| compound | space group | case | theory | result | measured |
|---|---|---|---|---|---|
| CaNb2N2 | R-3m | compare: mixture | PBEsol | PBEsol equilibrium volume 13.35 Å^3/atom; PBEsol formation enthalpy ΔHf at 0 K -1.079 eV per atom | - |
| ordered CuTe0.5S1.5 | Cm | compare: mixture | PBEsol | PBEsol equilibrium volume 18.86 Å^3/atom; PBEsol formation enthalpy ΔHf at 0 K -0.118 eV per atom | - |
| Tl2Cu2SnS4 | Ibam | compare: mixture | PBEsol | PBEsol equilibrium volume 21.92 Å^3/atom; PBEsol formation enthalpy ΔHf at 0 K -0.314 eV per atom | volume 22.58 Å³/atom (175 K, diffraction) |
| BaF2 | P4/nmm | compare: structure | PBEsol | PBEsol equilibrium volume 17.65 Å^3/atom; PBEsol formation enthalpy ΔHf at 0 K -3.838 eV per atom | BaF2 (Fm-3m): volume 19.86 Å³/atom (diffraction), formation enthalpy -1207.1 kJ/mol (298 K) |
| Hf3Ni3Sb4 | I-43d | compare: mixture | PBEsol | PBEsol equilibrium volume 18.11 Å^3/atom; PBEsol formation enthalpy ΔHf at 0 K -0.626 eV per atom | - |
| UNiSi | Pnma | compare: mixture | PBEsol | PBEsol equilibrium volume 15.09 Å^3/atom; PBEsol formation enthalpy ΔHf at 0 K -0.519 eV per atom; highest PBEsol on-site magnetic moment 0.00 μB | - |
| Rb2PdC2 | P-3m1 | compare: mixture | PBEsol | PBEsol equilibrium volume 25.79 Å^3/atom; PBEsol formation enthalpy ΔHf at 0 K 0.079 eV per atom | volume 26.30 Å³/atom (diffraction) |
| CeOs3B2 | P6/mmm | compare: mixture | PBEsol | PBEsol equilibrium volume 13.22 Å^3/atom; PBEsol formation enthalpy ΔHf at 0 K -0.352 eV per atom | - |
| LiPd2Si | Fm-3m | compare: mixture | PBEsol | PBEsol equilibrium volume 12.66 Å^3/atom; PBEsol formation enthalpy ΔHf at 0 K -0.737 eV per atom | - |
| MgNb2N4 | Cc | compare: mixture | PBEsol | PBEsol equilibrium volume 12.19 Å^3/atom; PBEsol formation enthalpy ΔHf at 0 K -1.012 eV per atom | - |
| ScOs2 | Fd-3m | compare: structure | PBEsol | PBEsol equilibrium volume 16.32 Å^3/atom; PBEsol formation enthalpy ΔHf at 0 K -0.282 eV per atom | - |
| Hf3Pt4 | R-3 | compare: elements | PBEsol | PBEsol equilibrium volume 17.46 Å^3/atom; PBEsol formation enthalpy ΔHf at 0 K -1.083 eV per atom | - |